Simulation summary

Crystal	Space group	Case	experimental value	Method	Result
Mg₂In₂S₅	P3̄m1	-	-	G0W0 from r2SCAN	calculated band gap by G0W0 2.61 eV
CaCu₄Al₈	I4/mmm	-	-	r2SCAN+rVV10	share of the equilibrium shape on {001} 1.1 %
SbSe2	C2/m	(11-5) surface	-	r2SCAN+rVV10	surface energy 0.36 J/m²
TaAl2	I41/amd	-	-	DFT-r2SCAN	spin polarisation of the current, negative for the minority spin 0.00 %; lowest plasma frequency of any direction 2.56 eV; highest plasma frequency of any direction 3.20 eV; resistivity times mean free path 25.5 10⁻¹⁶ Ω m²; resistivity times mean free path, along the best axis 21.9 10⁻¹⁶ Ω m²; resistivity times mean free path, along the worst axis 37.4 10⁻¹⁶ Ω m²
Li₂CaAg	Pnna	(101) face	-	DFT-r2SCAN	adsorption energy of whole NH3 in r2SCAN -0.83 eV
ZnHfN₂	P3m1	neutral nitrogen vacancy, μ_N at the N-rich limit	-	DFT-r2SCAN	formation energy 3.48 eV
Sr24Ge7SiO40	Imm2	-	-	r2SCANh	magnetic moment 0.00 μB per atom
Y₂InSe	Cmcm	-	-	r2SCAN+rVV10	volume 25.8 Å³ per atom
Ca₂Pd₄As₃	I4̄m2	-	-	DFT-PBEsol	magnetic moment 0.00 μB per atom
Hg₃CdSe₄	Pmn2₁	-	-	the study of doping limits (r2SCAN+rVV10, against HSE06's band edges)	n-type doping limit below the conduction-band bottom -0.87 eV
AlB2-type HfB₂	-	compare: elements	band gap = 0 eV (a metal, no gap)	DFT (LDA)	calculated band gap in LDA 0.00 eV
HgCd2Se2S	P3m1	-	-	DFT-HSE06	volume 28.0 Å³ per atom
wurtzite-stannite Cu₂CdGeS₄	-	-	band gap = 2.05 eV (orthorhombic wurtzite-like, quoted from earlier experiment)	DFT-HSE06	calculated band gap 1.68 eV
SnTa₃S₆	P6₃/mcm	-	-	r2SCAN+rVV10	shear modulus 49 GPa; Young's modulus 119 GPa
Eu₂Zn₂As₃	C2/m	-	-	r2SCAN+rVV10	density 6.99 g/cm³; energy above competing phases 4 meV/atom; cohesive energy 3.47 eV/atom; states at Fermi level 0.16 per eV per atom
defect chalcopyrite ZnGa2Te4	I-4	-	band gap = 1.35 eV (defect chalcopyrite, 298 K, structure assignment uncertain)	DFT-HSE06	calculated least direct gap 1.93 eV; calculated band gap with spin-orbit coupling 1.57 eV